Computed values

With r2SCAN, we obtain for trigonal ordered Cd₀.₅Zn₀.₅Se₀.₅S₀.₅ (P3m1, trigonal) an electronic dielectric permittivity ε_el (r2SCAN meta-GGA) of 5.86.
With r2SCAN, we obtain for rock-salt CaO (Fm-3m) an electronic dielectric permittivity ε_el (r2SCAN meta-GGA) of 3.53. As measured, it has an electronic permittivity of 3.3 (rock-salt).
With r2SCAN, we obtain for LiTlO2 (R-3m) an electronic dielectric permittivity ε_el (r2SCAN meta-GGA) of 5.01.
With r2SCAN, we obtain for LiAl3B2O8 (Pmc21) an electronic dielectric permittivity ε_el (r2SCAN meta-GGA) of 2.89.
With r2SCAN, we obtain for hexagonal NaTaO₂ (P6₃/mmc, hexagonal) an electronic dielectric permittivity ε_el (r2SCAN meta-GGA) of 6.98.
With r2SCAN, we obtain for RbBiRh2O6 (R-3) an electronic dielectric permittivity ε_el (r2SCAN meta-GGA) of 6.91.
Calculations on demicheleite-(Cl) (BiSCl) (Pnma, orthorhombic) with r2SCAN yield an electronic dielectric permittivity ε_el (r2SCAN meta-GGA) of 6.71.
With r2SCAN, we obtain for rhombohedral Na₄TeI₂ (R-3m, rhombohedral) an electronic dielectric permittivity ε_el (r2SCAN meta-GGA) of 3.16.
Calculations on rhombohedral ScAlO₃ (R-3, rhombohedral) with r2SCAN yield an electronic dielectric permittivity ε_el (r2SCAN meta-GGA) of 3.84.
Calculations on orthorhombic Na₂SeO₄ (Fddd, orthorhombic) with r2SCAN yield an electronic dielectric permittivity ε_el (r2SCAN meta-GGA) of 2.39.
Calculations on tetragonal LaOCl with r2SCAN yield an electronic dielectric permittivity ε_el (r2SCAN meta-GGA) of 4.04.
Calculations on triclinic Be₄Al₅B₁₁O₂₈ (P1, triclinic) with r2SCAN yield an electronic dielectric permittivity ε_el (r2SCAN meta-GGA) of 2.74.
Calculations on Li2SiO3 (C2221) with r2SCAN yield an electronic dielectric permittivity ε_el (r2SCAN meta-GGA) of 2.59.
With r2SCAN, we obtain for orthorhombic LiYTiO₄ (Pnma, orthorhombic) an electronic dielectric permittivity ε_el (r2SCAN meta-GGA) of 3.54.
With r2SCAN, we obtain for anti-CdCl2-type Cs₂O (R-3m, rhombohedral) an electronic dielectric permittivity ε_el (r2SCAN meta-GGA) of 4.10.
With r2SCAN, we obtain for rhombohedral Li₄TeI₂ (R-3m, rhombohedral) an electronic dielectric permittivity ε_el (r2SCAN meta-GGA) of 3.56.
Calculations on rhombohedral LaAlO3 (R-3c) with r2SCAN yield an electronic dielectric permittivity ε_el (r2SCAN meta-GGA) of 4.40. Experimentally, it has an electronic permittivity of 4.51 (perovskite, single crystal, FTIR reflectivity with factorized TO-LO fit).
With r2SCAN, we obtain for monoclinic Tl₃SbO₃ (P2₁/c, monoclinic) an electronic dielectric permittivity ε_el (r2SCAN meta-GGA) of 6.42.
With r2SCAN, we obtain for orthorhombic Na₃CH₂Cl₃ (Cmme, orthorhombic) an electronic dielectric permittivity ε_el (r2SCAN meta-GGA) of 2.41.
With r2SCAN, we obtain for BaLa2O2F4 (P-3m1) an electronic dielectric permittivity ε_el (r2SCAN meta-GGA) of 2.99.
Calculations on rhombohedral Rb₂Al₂As₂O₇ (R-3m, rhombohedral) with r2SCAN yield an electronic dielectric permittivity ε_el (r2SCAN meta-GGA) of 2.71.
With r2SCAN, we obtain for rhombohedral Al₄C₃ an electronic dielectric permittivity ε_el (r2SCAN meta-GGA) of 7.24.
Calculations on rhombohedral SnSi₄O(AsO₄)₆ (R-3, rhombohedral) with r2SCAN yield an electronic dielectric permittivity ε_el (r2SCAN meta-GGA) of 2.67.
With r2SCAN, we obtain for orthorhombic Hg₂GeO₄ (Fddd, orthorhombic) an electronic dielectric permittivity ε_el (r2SCAN meta-GGA) of 4.77.
With r2SCAN, we obtain for tetragonal Cu₂CdI₄ (I-42m, tetragonal) an electronic dielectric permittivity ε_el (r2SCAN meta-GGA) of 5.15.
Calculations on orthorhombic AlOBr (Pmmn, orthorhombic) with r2SCAN yield an electronic dielectric permittivity ε_el (r2SCAN meta-GGA) of 3.32.
With r2SCAN, we obtain for rhombohedral NaAuF₆ (R-3, rhombohedral) an electronic dielectric permittivity ε_el (r2SCAN meta-GGA) of 2.38.
Calculations on orthorhombic CaAl₂ThO₆ (Pmc2₁, orthorhombic) with r2SCAN yield an electronic dielectric permittivity ε_el (r2SCAN meta-GGA) of 3.98.
With r2SCAN, we obtain for tetragonal Cs₃MgICl₄ (I4/mcm, tetragonal) an electronic dielectric permittivity ε_el (r2SCAN meta-GGA) of 2.59.
Calculations on trirutile-type Al₂TeO₆ with r2SCAN yield an electronic dielectric permittivity ε_el (r2SCAN meta-GGA) of 3.54.
Calculations on rhombohedral SnGeO₃ (R-3, rhombohedral) with r2SCAN yield an electronic dielectric permittivity ε_el (r2SCAN meta-GGA) of 4.50.
Calculations on tetragonal BeSiN₂ (P4₁2₁2, tetragonal) with r2SCAN yield an electronic dielectric permittivity ε_el (r2SCAN meta-GGA) of 4.14.